Q: What does PBEsol give for Ba₂CaRuSe₆ (I4/m) ((001) in-plane biaxial strain of -2.4%)?
A: The net magnetic moment is 0.0 μB per atom.

Q: What does PBEsol give for CuPTe3 (P42/mnm)?
A: The volume is 26 Å³ per atom.

Q: What does PET-OMAD-S (machine-learned potential) give for Zr₃Ru₃Si₂Ge (P-62c)?
A: The transverse speed of sound in a polycrystal is 3.273 km/s and the elastic Debye temperature is 433.9 K.

Q: What does HSE06 give for CaRhSe₃ (Cmcm)?
A: The computed band gap is 0.0 eV.

Q: What does PBEsol give for Na2MnSnSe4 (I-4) (-2.4% uniaxial strain along [001])?
A: The volume is 28 Å³ per atom.

Task: estimate the r2SCAN result for AsP (C2/m) (pressure: 0.5 GPa).
Answer: lattice constant a 11.10 Å, lattice constant b 3.039 Å, lattice constant c 5.471 Å, density 3.925 g/cm³, mean distance to the nearest neighbour 2.258 Å and mean distance from the As site to its first shell of neighbours 2.339 Å

Q: What does PBEsol+SOC give for KScTe₄ (P4/nbm) (at the lattice parameters of KGdTe₄)?
A: The computed band gap is 0.0 eV.

Q: What does PET-MAD-S 1.6 (machine-learned potential) give for Rb₂SiH₅F (I4mm)?
A: The shear modulus (Hill average) is 9.37 GPa, the Young's modulus (Hill average) is 24.02 GPa, the elastic constant C11 is 36.70 GPa, the elastic constant C12 is 11.07 GPa, the elastic constant C13 is 10.91 GPa and the elastic constant C33 is 27.55 GPa.

Task: estimate the PET-MAD-S 1.6 (machine-learned potential) result for BaSiF (R-3m).
Answer: lowest optical phonon at the zone centre (negative if imaginary) 76.67 cm⁻¹

Q: What does PBEsol+DMFT give for Ba₃NiO₄ (R-3c) (biaxially strained by +1% in the (0001) plane, cell otherwise fixed)?
A: The largest lasting moment of a d shell in the paramagnet is 1.879 μB and the largest instantaneous moment of a d shell is 1.924 μB.

Task: estimate the PBEsol result for Nb2Pd (P4/nmm).
Answer: formation energy -0.2 eV per atom

Task: estimate the PBEsol result for thortveitite-type Mg₂As₂O₇ (under uniaxial strain of -1% in the [010] direction).
Answer: hole mass (harmonic mean over directions) 1.298 m_e, median energy of the optical transitions 9.787 eV, energy relative to the unstrained cell 0.420 meV/atom and uniaxial stress, positive in tension -0.981 GPa

Q: What does r2SCAN give for RbIBr₂ (R-3m) (at the lattice parameters of KIBr₂)?
A: The mean electron effective mass is 0.70 electron masses.

Q: What does LDA give for Sr₂Rh₂GeSi (P4mm) (biaxially strained by -3% in the (001) plane, cell otherwise fixed)?
A: The computed band gap is 0.0 eV.

Task: estimate the SevenNet-l3i5 (machine-learned potential) result for Ni₉AuPb₂ (P4/mmm).
Answer: lowest optical phonon at the zone centre (negative if imaginary) 65.88 cm⁻¹

Q: What does HSE06 give for ZrS₂O₈ (C2/m) (at the lattice parameters of PtS₂O₈)?
A: The computed band gap is 5.4 eV.

Q: What does PET-OMat-S (machine-learned potential) give for Nb3Cr3Ge2 (R32)?
A: The bulk modulus is 185 GPa.

Q: What does r2SCAN give for Cu2CoS3 (Pmmn)?
A: The volume is 18 Å³ per atom.

Q: What does r2SCAN give for paramontroseite VO₂ (under uniaxial strain of +2% in the [001] direction)?
A: The volume is 11 Å³ per atom.
Experiment gives unstrained VO2 (Pnma) a volume of 11.21 Å³/atom (diffraction).

Task: estimate the PBEsol result for Zr₂NbSb (P4/mmm).
Answer: density of states within about 0.2 eV of the Fermi level 0.601 states/eV per atom and mean Fermi velocity 4.097 10⁵ m/s

Q: What does PBEsol give for zinc-blende GaN (F-43m)?
A: The lattice constant a is 4.498 Å, the density is 6.110 g/cm³, the mean distance to the nearest neighbour is 1.948 Å, the shortest distance from N to its first shell of neighbours is 1.948 Å and the longest distance from N to its first shell of neighbours is 1.948 Å.
In experiments on it, a = 4.52 Å (3C, 298 K) and the density is 6.095 g/cm³ (zincblende).

Task: estimate the r2SCAN result for HfZr₅GaSb₂ (Amm2) ((001) in-plane biaxial strain of -2%).
Answer: volume 21 Å³ per atom

Task: estimate the MACE-MPA-0 (machine-learned potential) result for Ni₃AuSn₂Sb (Cm) (biaxially strained by +3% in the (001) plane, cell otherwise fixed).
Answer: energy relative to the unstrained cell 18.23 meV/atom and mean in-plane stress, positive in tension 5.044 GPa

Q: What does WC give for O3-type NaCoO₂ (under uniaxial strain of +1% in the [1-100] direction)?
A: The volume is 9 Å³ per atom.

Task: estimate the r2SCAN result for Au₃Ni₄ (C2/m).
Answer: net magnetic moment 0.4 μB per atom

Task: estimate the SevenNet-l3i5 (machine-learned potential) result for Y3TiO (Pm-3m) (on the lattice of Y3ZrO).
Answer: shear modulus (Hill average) 25.34 GPa, Young's modulus (Hill average) 67.71 GPa, elastic constant C11 102.6 GPa, elastic constant C12 51.86 GPa, elastic constant C44 25.31 GPa and Poisson's ratio (Hill average) 0.336

Q: What does LAK give for Pb₂AuCuS₂F₂ (P-4m2)?
A: The computed smallest direct gap is 1.654 eV.

Q: What does GW (G0W0@PBEsol) give for SrSi4O9 (P-6c2) (on the lattice of BaSi4O9)?
A: The computed band gap is 6.6 eV.

Q: What does PBEsol give for Pu2O2S (P-3m1) (+2.4% uniaxial strain along [0001], other dimensions held) (remark: without LO-TO splitting)?
A: The highest zone-center phonon frequency is 388 cm⁻¹.

Q: What does LAK give for alpha-PbO2-type SnO₂ (under uniaxial strain of +2.4% in the [001] direction)?
A: The onset of strong absorption (10 per μm) is 4.419 eV, the reflectance at 589 nm is 10.98 %, the refractive index at 589 nm is 1.991, the extinction coefficient at 589 nm is 0.000, the refractive index at 193 nm is 2.169 and the extinction coefficient at 193 nm is 0.461.
In the lab, unstrained SnO2 (P42/mnm) shows a refractive index of 2.1.

Q: What does B3PW91 give for rhombohedral As?
A: The computed band gap is 0.0 eV.
When As (amorphous) is measured, the band gap is 1.18 eV (300 K).

Q: What does OFR2 give for PuIn₃ (Pm-3m)?
A: The net magnetic moment is 0.0 μB per atom.